Calculated properties

formula & space group & method & remark & result & measured \\
\hline
Hg$_3$AsS$_4$Br & #186 & B3LYP & it relaxed far from the starting structure & V/N 31.1 Å³ per atom & - \\
rocksalt dysprosium arsenide & - & optB88-vdW & - & V/N 24.4 Å³ per atom & volume = 24.14 Å³/atom (diffraction) \\
Ti$_2$InC MAX phase & - & PET-MAD, Reuss's bound at 300 K, on a structure that the potential relaxed and DFT didn't & - & bulk modulus B$_0$ 130 GPa & bulk modulus = 148 GPa (211 MAX phase, hexagonal, powder, 300 K, high-pressure synchrotron XRD in DAC) \\
xenotime thulium phosphate & - & rVV10 & - & bulk modulus B$_0$ 154 GPa & bulk modulus = 135 GPa (zircon, high-pressure powder XRD) \\